Calculated properties

Within PBE, ScVPSb (P63mc) (at 20 GPa) is found to have a mean atomic volume of 16.2 A^3/atom.
Within PET-OMAD-S (machine-learned potential), HfWC (P3m1) is found to have a G_VRH of 102.3 GPa, an E_VRH of 266.0 GPa, an elastic stiffness constant C11 of 397.6 GPa, an elastic stiffness constant C12 of 116.2 GPa, an elastic stiffness constant C13 of 141.8 GPa and an elastic stiffness constant C33 of 406.3 GPa.
Within HSE06@PBE, MgZnO₂ (P-4m2) ((001)-plane biaxial strain: -1.2%) is found to have a theoretical energy band gap of 3.61 eV. Experimentally, MgZnO2 (alloy, P63mc) has a band gap of 4.5 eV (film).
RbScHf₂O₆ (Amm2) was studied in r2SCAN, where its crystallographic density Dx equals 7.016 g cm⁻³, its mean nearest-neighbor separation equals 2.093 Å, its lattice parameter along the a axis equals 8.145 Å, its cell length b equals 5.696 Å, its unit cell dimension c equals 5.952 Å and its average distance from the Rb site to its 20 nearest neighbors equals 3.254 Å.
MnFe₂Co₄Ni₅ (Pmmm) (at 8 gigapascals) was studied in r²SCAN+rVV10, where its electronic DOS in a window of about ±0.4 eV centered on the Fermi energy equals 0.664 states/eV per atom, its spin polarization near the Fermi level equals -52.56 % and its largest local spin magnetic moment μ_spin equals 3.264 μ_B.
GeSi₅C₅Sn (P3m1) ((0001)-plane biaxial strain: +2.4%) was studied in rev-vdW-DF2, where its lattice parameter along the a axis equals 3.164 Å, its unit cell dimension c equals 18.80 Å, its crystallographic density Dx equals 3.990 g cm⁻³, its mean nearest-neighbor separation equals 1.992 Å, its d_min(Ge–first shell) equals 2.501 Å and its maximum first-shell Ge–neighbour separation r_max equals 2.501 Å.
Within PBE, beta-cristobalite SiO₂ (Fd-3m) (uniaxial strain ε = -2.4% along [001]) (remark: doubtful) is found to have a harmonic mean of the directional hole effective masses of 1.384 m0.
Sn2GeSi (Pmm2) (-2.25% uniaxial strain along [100]) was studied in revTPSS, where its mean atomic volume equals 27.1 A^3/atom.